Calculations on La<sub>3</sub>Cu<sub>3</sub>In in Cmcm with r2SCAN yield a bulk modulus of 59 GPa.
With r2SCAN+rVV10, we obtain for YZrBi in I4/mmm a bulk modulus of 80 GPa.
Calculations on Ca<sub>2</sub>Mn<sub>3</sub>O<sub>8</sub> in C2/m with r2SCAN yield a bulk modulus of 147 GPa. Measurements on it find a bulk modulus of 136.8 GPa (monoclinic layered, 290 K, high-pressure neutron powder diffraction).
With r2SCAN+U, we obtain for LiV<sub>4</sub>O<sub>10</sub> in P-1 a bulk modulus of 55 GPa.
Calculations on Cu<sub>20</sub>O<sub>8</sub>(AsO<sub>4</sub>)<sub>7</sub>(SeO<sub>4</sub>) in P1 with r2SCAN+U yield a bulk modulus of 86 GPa.
With r2SCAN, we obtain for AgCd<sub>2</sub>AlTe<sub>4</sub> in I-42m a bulk modulus of 43 GPa.
With r2SCAN+rVV10, we obtain for SrZrTeO<sub>6</sub> in P312 a bulk modulus of 99 GPa.
With r2SCAN, we obtain for CsSmW2O8 in C2/c a bulk modulus of 99 GPa.
Calculations on YHfB<sub>4</sub> in Pmmm with r2SCAN yield a bulk modulus of 206 GPa.
With r2SCAN+rVV10, we obtain for SrAl<sub>2</sub>Te<sub>2</sub>Se<sub>2</sub> in Cccm a bulk modulus of 32 GPa.
With r2SCAN+rVV10, we obtain for C<sub>3</sub>O<sub>2</sub>S<sub>2</sub>F<sub>4</sub> in P2<sub>1</sub>/c a bulk modulus of 11 GPa.
With r2SCAN, we obtain for LaNi in Cmcm a bulk modulus of 53 GPa.